First-principles data

We ran MS-B86bl on Al₅Ru₃ [P4mm, No. 99] and found that its volume is 14.9 Å³ per atom.
When TiNb₅ [C2/m, No. 12] is calculated with r2SCAN meta-GGA, the volume is 17.9 Å³ per atom.
When AlN (biaxial ε∥ = -1.5%, (112̄0) plane) is calculated with DFT-LDA, the volume is 10.1 Å³ per atom. Measurements on unstrained AlN (P63mc) find a volume of 10.43 Å³/atom (diffraction).
When PbCd2SeTe2 [P3m1] is calculated with rVV10, the volume is 29.4 Å³ per atom.
We ran r2SCAN meta-GGA on Zn₂CuPd₃ [P4/mmm, No. 123] and found that its volume is 13.6 Å³ per atom.
We ran r²SCAN+rVV10 on Sn₂Rh [Fm3̄m, No. 225] and found that its volume is 21.1 Å³ per atom. Experimentally, Sn2Rh (I4/mcm) has a volume of 19.37 Å³/atom (diffraction).
We ran r2SCAN meta-GGA on AlInAg₂Zn₂Zr₂ [P4̄m2, No. 115] and found that its volume is 18.0 Å³ per atom.
When Cd2Hg4STe5 [P3m1] (+1.5% uniaxial strain along [1-100]) is calculated with r2SCAN meta-GGA, the volume is 33.9 Å³ per atom.
When Ag₂RbFrTe₂ [C2/m, No. 12] is calculated with HISS, the volume is 37.0 Å³ per atom.
When Zn₅STe₄ [R3m, No. 160] is calculated with HSE06 hybrid DFT, the volume is 27.1 Å³ per atom.
When GeP [R3̄m, No. 166] is calculated with DFT-LDA, the volume is 20.7 Å³ per atom. Measurements on GeP (C2/m) find a volume of 20.75 Å³/atom (90 K, diffraction).
When Hf₃S₂ [I4/mmm, No. 139] is calculated with rVV10, the volume is 19.3 Å³ per atom.
When Al₃InSb₄ [Pmm2, No. 25] is calculated with DFT (PBEsol), the volume is 30.4 Å³ per atom.
When beta-Si₃N₄ [P6₃/m, No. 176] (biaxial ε∥ = +1%, (0001) plane) is calculated with DFT-LDA, the volume is 10.4 Å³ per atom. Experimentally, unstrained Si3N4 (P63/m) has a volume of 10.39 Å³/atom (200 K, diffraction).
When Sn₂OF₂ [C2/m, No. 12] is calculated with vdW-DF, the volume is 21.1 Å³ per atom. In the lab, Sn2OF2 (C2/m) shows a volume of 18.87 Å³/atom (diffraction).
When SrLaPd6Au4 [Immm] is calculated with DFT (PBEsol), the volume is 19.0 Å³ per atom.
When MoWSi₂C₄ [P3m1, No. 156] (ε_[0001] = +1%, uniaxial) is calculated with r2SCAN meta-GGA, the volume is 11.5 Å³ per atom.
We ran DFT (PBEsol) on Mn5Si [Cmmm] (at 2 GPa) and found that its volume is 10.5 Å³ per atom.
We ran MACE-MPA-0 (machine-learned potential) on Zn₂PtMg₃ [P4/mmm, No. 123] and found that its volume is 17.1 Å³ per atom.
We ran r2SCAN meta-GGA on Pb₃SnCGe₃ [P3m1, No. 156] and found that its volume is 27.5 Å³ per atom.
When Cd3HgSb4AsP3 [Cm] is calculated with HISS, the volume is 23.9 Å³ per atom.
When Sc₂Se₃ [C2/c, No. 15] is calculated with r2SCAN meta-GGA, the volume is 24.2 Å³ per atom.
We ran DFT (PBEsol) on InTa₂C [R3m, No. 160] and found that its volume is 15.2 Å³ per atom.
We ran r²SCAN+rVV10 on Ti₃La₆O₂ [I4/mmm, No. 139] and found that its volume is 26.0 Å³ per atom.